{"compound": "rhombohedral BGaP₂", "space_group": "R3m", "method": "DFT (r2SCAN)", "remark": "without LO-TO splitting", "highest Γ-point phonon frequency [cm⁻¹]": 730}
{"compound": "AlB2-type scandium diboride", "space_group": "P6/mmm", "system": "+1.6% biaxial strain in the (10-10) plane, other dimensions held", "method": "CHGNet 0.3.0 (machine-learned potential)", "remark": "without LO-TO splitting", "highest Γ-point phonon frequency [cm⁻¹]": 658}
{"compound": "double perovskite barium zinc tungstate", "method": "DFT-PBEsol", "remark": "without LO-TO splitting", "highest Γ-point phonon frequency [cm⁻¹]": 810, "experimental value": "highest zone-centre phonon = 822 cm⁻¹ (powder, Raman)"}
{"compound": "tetragonal HfTi₂C₃", "space_group": "I4/mmm", "method": "DFT-PBEsol", "remark": "without LO-TO splitting", "highest Γ-point phonon frequency [cm⁻¹]": 676}